Benchmark for Nd2TeO6 (P212121)

Volume: calculated: DFT-r2SCAN 14.46 Å³/atom | experiment: 14.28 Å³/atom (293 K, diffraction)
Formation energy: calculated: DFT-r2SCAN -2.702 eV/atom | experiment: -2426 kJ/mol, or -2.794 eV per atom (formation enthalpy, at 298 K, from vapour pressures and drop calorimetry)